crystal, space group, system, theory, remark, result, experiment
hexagonal diamond Si, -, [1-100] axis strained uniaxially by -1%, PET-OMat-S (machine-learned potential), -, lowest optical phonon at the zone centre (negative if imaginary) 113.4 cm⁻¹, -
HgMnFeO4, Pc, -, PBE+U, -, volume 12.3 Å³ per atom, -
alpha-Si3N4, -, "(0001) biaxial strain, ε = -3.6%", HSE06@PBE, -, computed smallest direct gap 6.790 eV, "unstrained Si3N4 (P31c): optical gap = 5.6 eV (powder, diffuse reflectance edge)"
SnCdS2, P4/mmm, -, GGA-PBE, -, elastic constant C13 29.38 GPa; elastic constant C33 121.9 GPa; elastic constant C44 22.40 GPa; Poisson's ratio (Hill average) 0.288; longitudinal speed of sound in a polycrystal 4.336 km/s; transverse speed of sound in a polycrystal 2.365 km/s, -
CaCuVF6, P-31c, -, r²SCAN, -, net magnetic moment 0.22 μB per atom, -
NaNbO3, R3m, -, r²SCAN, doubtful: the cell is unstable against strain in DFT, elastic constant C11 248.8 GPa; elastic constant C12 117.5 GPa; elastic constant C13 96.75 GPa; elastic constant C33 222.3 GPa; elastic constant C44 -5.29 GPa, -
Y5Si3B, P63/mcm, -, r²SCAN, "doubtful: the average over energy may be far from the value at the Fermi level itself, and can even change the other way", density of states within about 0.4 eV of the Fermi level 0.633 states/eV per atom, -
SnGeO2, P4/nmm, -, LDA, -, volume 14.9 Å³ per atom, -
Tl2BiSbSe4, C2/m, -2% biaxial strain in the (010) plane, CHGNet 0.3.0 (machine-learned potential), -, volume 29.9 Å³ per atom, -
TaC, F-43m, -, GGA-PBE, doubtful: it includes the strain energy of another functional's geometry, energy relative to the rocksalt structure 524.0 meV/atom, -
Ge3Si, C2/m, -, Tersoff (force field), -, lowest optical phonon at the zone centre (negative if imaginary) 162.7 cm⁻¹, -
KCu3O2, R-3m, -, PBE+D3(BJ), -, hole mass (harmonic mean over directions) 3.211 m_e, -
PdAu4Cu3Sn4, C2/m, -, r²SCAN, -, shortest distance from Au to its first shell of neighbours 2.653 Å; longest distance from Au to its first shell of neighbours 2.963 Å, -
Ga3AlN4, P3m1, [0001] axis strained uniaxially by +2%, GW (G0W0@PBE), -, computed band gap 3.13 eV, "Ga3AlN4 (alloy, P63mc): band gap = 3.95 eV (film, 106 nm, 300 K, spectroscopic ellipsometry)"
MgCdSn2O6, R3, "(0001) biaxial strain, ε = +1%", GGA-PBEsol, -, strain normal to the (0001) plane -0.884 %, -
β-PtAl, -, -, r²SCAN+rVV10, -, volume 14.3 Å³ per atom, -
Y4CdAs4S, R3m, [0001] axis strained uniaxially by +2%, GGA-PBE, -, lattice constant a 4.481 Å; lattice constant c 56.39 Å; density 4.064 g/cm³; mean distance to the nearest neighbour 2.723 Å; shortest distance from Cd to its first shell of neighbours 2.623 Å; longest distance from Cd to its first shell of neighbours 2.748 Å, -
3C-SiC, -, -, GW (G0W0@PBE), -, computed band gap 2.14 eV, band gap = 2.3 eV
demicheleite-(Cl) (BiSCl), -, "(001) biaxial strain, ε = +1.5%", PBE+D3(BJ), -, longest distance from S to its first shell of neighbours 2.729 Å; strain normal to the (001) plane -2.159 %, -
AsSbSTe2, R3m, at 2 GPa, HSE06@PBE, "doubtful: the step to a band edge, which was taken from another method's bands, may not hold here", computed smallest direct gap 0.251 eV, -
Pb2GeSe3, P-3m1, -, GGA-PBE, -, elastic constant C44 46.46 GPa; Poisson's ratio (Hill average) 0.234; longitudinal speed of sound in a polycrystal 3.590 km/s; transverse speed of sound in a polycrystal 2.114 km/s; elastic Debye temperature 230.5 K, -
Li2CaSiO4, I-42m, P = 2.5 GPa, rigid-ion Morse (force field), -, volume 10.2 Å³ per atom, Li2CaSiO4 (I-42m) at ambient pressure: volume = 10.33 Å³/atom (diffraction)
Fe2CoGa, P4/mmm, -, PET-OMat-S (machine-learned potential), -, bulk modulus 144 GPa, -
SnWO5, I4mm, P = 2 GPa, GGA-PBE, -, volume 18.8 Å³ per atom, -